DFT results

Formula; Space group; System; Method; Cell volume per atom [Å³ per atom]; observed
L11 NiCu; -; under biaxial strain of +2% in the (0001) plane; DFT (PBEsol); 11.1; -
TaNbO5; P21/m; -; DFT (PBEsol); 13.8; -
HfSi5N8; I-4; -0.8% strain applied along the [001] axis; DFT (PBEsol); 10.4; -
BaCaOS; Cmcm; -; r2SCAN meta-GGA; 23.6; -
hexagonal La2O3; P-3m1; +2% strain applied along the [0001] axis; SevenNet-l3i5+D3(BJ) (machine-learned potential); 16.4; unstrained La2O3 (Ia-3): volume = 18.62 Å³/atom (diffraction)
rock-salt VC; Fm-3m; -; GFN1-xTB (tight binding); 8.8; volume = 9.14 Å³/atom (diffraction)
CuGaSi; P4/nmm; under biaxial strain of -3% in the (001) plane; DFT-LDA; 15.0; -
Fe3Co4Pt; Cmmm; -2.4% strain applied along the [001] axis; DFT (PBEsol); 11.6; -